Simulation summary

When ZnI2O6 [No. 4] (biaxial ε∥ = -1.5%, (001) plane) is calculated with AM05 (remark: doubtful: it relaxed to a cell whose proportions differ from the given one's by over 8%), the volume per atom is 13.6 Å3/atom. We ran DFT-PBE on hieratite (K2SiF6) and found that its volume per atom is 15.7 Å3/atom. In the lab, it shows a volume of 14.47 Å³/atom (diffraction).